Calculated properties

Q: What does PET-MAD-S 1.6 (machine-learned potential) give for AgGa$_3$Al [P6$_3$mc]?
A: The average volume per atom is 16.9 A^3/atom.

Q: What does PET-OMAD-S (machine-learned potential) give for La4AsPTe2 [Pmm2]?
A: The average volume per atom is 30.3 A^3/atom.

Task: estimate the GGA-PBEsol result for ordered AgAl$_{0.5}$Ga$_{0.5}$STe [C2].
Answer: average volume per atom 24.9 A^3/atom

Task: estimate the HSE result for Ni$_{10}$HgAu [C2/m] (remark: doubtful: the cell isn't fully relaxed).
Answer: average volume per atom 12.6 A^3/atom

Task: estimate the GGA-PBEsol result for Ti2NbRh3 [P4/mmm].
Answer: average volume per atom 14.7 A^3/atom

Task: estimate the GGA-PBEsol result for Sr2RuCuZn6 [C2/m].
Answer: average volume per atom 20.1 A^3/atom

Task: estimate the GGA-PBEsol result for Ti$_3$AsSe$_3$ [P6$_3$/m].
Answer: average volume per atom 20.9 A^3/atom

Q: What does PET-MAD-S 1.6 (machine-learned potential) give for ordered Ga$_{0.2}$Al$_{0.8}$P$_{0.2}$As$_{0.8}$ [Imm2]?
A: The average volume per atom is 22.4 A^3/atom.

Q: What does r²SCAN give for RuIrCu [P4/nmm]?
A: The average volume per atom is 13.2 A^3/atom.

Task: estimate the SevenNet-l3i5 (machine-learned potential) result for ordered Si$_{0.5}$Ge$_{0.5}$O$_2$ [Cmmm].
Answer: average volume per atom 8.8 A^3/atom

Task: estimate the PET-OMat-S (machine-learned potential) result for Li$_5$ReN$_4$ [Pmmn].
Answer: average volume per atom 11.0 A^3/atom

Q: What does PET-OMat-S (machine-learned potential) give for Hg$_2$Mo$_2$Ni$_3$Ir [I4mm]?
A: The average volume per atom is 15.0 A^3/atom.

Task: estimate the EAM (force field) result for WPt$_2$Cu [Cmmm].
Answer: average volume per atom 14.7 A^3/atom

Measurements on Nb2O5 (C2/c) find a volume of 11.91 Å³/atom (diffraction).
Q: What does r²SCAN give for Nb2O5 [Pbam]?
A: The average volume per atom is 17.1 A^3/atom.

Q: What does MACE-MPA-0 (machine-learned potential) give for CaY2O4 [Fd-3m]?
A: The average volume per atom is 16.2 A^3/atom.

Q: What does PET-OMat-S (machine-learned potential) give for Pd$_8$AuIn$_2$ [Immm]?
A: The average volume per atom is 17.1 A^3/atom.

Task: estimate the r2SCAN+rVV10 result for ordered Sn$_{0.5}$Ge$_{0.5}$Pb$_3$Se$_4$ [Cm].
Answer: average volume per atom 30.5 A^3/atom

Q: What does HSE06+D3 give for VSe$_2$ (vanadium diselenide) [R3m]?
A: The average volume per atom is 20.4 A^3/atom.

Task: estimate the SevenNet-0 (machine-learned potential) result for VNi [Cmmm].
Answer: average volume per atom 11.8 A^3/atom

Q: What does GGA-PBEsol give for Hf$_3$NiGe$_2$ [Pnma]?
A: The average volume per atom is 17.3 A^3/atom.

Task: estimate the r²SCAN result for RbBeI$_3$ [C2/m].
Answer: average volume per atom 39.8 A^3/atom

Experimentally, CuMoO4 (P-1) has a volume of 11.13 Å³/atom (diffraction).
Q: What does HSE give for CuMoO$_4$ (copper molybdate) [Cmcm]?
A: The average volume per atom is 13.1 A^3/atom.

Task: estimate the GGA-PBEsol result for FeRh2Pt [I-4m2].
Answer: average volume per atom 13.6 A^3/atom

Task: estimate the GGA-PBEsol result for Sc$_3$Rh$_2$In$_3$ [P$\bar{6}$2m].
Answer: average volume per atom 19.2 A^3/atom